* BNH2 (Amm2): HSE06+D3 calculated smallest direct gap 5.35 eV, crystal density 1.23 g/cm³, ΔE vs. competing phases 141 meV/atom [measured: BNH2 (tetragonal, P41212): density = 1.115 g/cm³ (115 K, calculated from lattice parameters)]
* RbZnSF (P63mc): DFT (r2SCAN) ΔH_f -1.9 eV atom⁻¹
* potassium metaniobate (KNbO3) (R3m): DFT (r2SCAN) volume 28 Å^3/atom [measured: KNbO3 (P4mm): volume = 12.98 Å³/atom (diffraction)]
* trimagnesium diborate (Mg3(BO3)2) (R-3c): r2SCAN+rVV10 m_h* along the heaviest direction 21.02 m_0, separation ΔE between the top valence band and the next lower band at the hole band edge 0.95 eV, closest approach in energy of the next band to the lowest conduction band in the vicinity of the CBM 1.85 eV, minimum energy spacing between the highest and second-highest valence bands near the band edge 0.22 eV, splitting between the spin-up and spin-down conduction band minima 0.00 eV, splitting between the spin-up and spin-down valence band maxima 0.00 eV
* LiMg2Sn (I4/mmm): DFT (r2SCAN) volume 21 Å^3/atom
* SrSbS2Cl (Pnma): DFT (r2SCAN) magnetic moment 0.0 Bohr magnetons per atom
* Li3GaAl2O6 (C2/m): DD-r2SCANH with spin-orbit coupling E_g^dir − E_g (DD-r2SCANH) 0.26 eV
* LaGeSi (I41md): DFT (r2SCAN) volume 23 Å^3/atom
* thorutite (thorium titanate): hybrid DFT (HSE06) calculated smallest direct gap 4.95 eV
* K3Pd4Ag6Au5 (P6/mmm), at: L: r2SCAN, harmonic lowest optical phonon frequency ω_opt(Γ) in r2SCAN (< 0 if imaginary) 34 1/cm, r2SCAN maximum zone-center phonon frequency without the nonanalytic correction 211 1/cm, r2SCAN frequency of the softest cell-doubling mode (imaginary shown as negative) -19 1/cm, max. imag. phonon freq. (r2SCAN, listed as negative, 0 if none) -19 1/cm, highest r2SCAN phonon frequency 214 1/cm, lowest phonon frequency at the L point (r2SCAN, negative values indicate imaginary modes) -19 1/cm
* Li2CuAl (F-43m): DFT (PBEsol) Allen–Dynes logarithmic average frequency 22.5 meV, intrinsic London penetration depth 29 nm, intrinsic coherence length ξ_0 9967 nm, λ × mean-squared phonon energy 304 meV²
* Cs2LiGaF6 (P-3m1): DFT (r2SCAN) (remark: without LO-TO splitting) maximum zone-center phonon frequency (no LO-TO splitting) 570 1/cm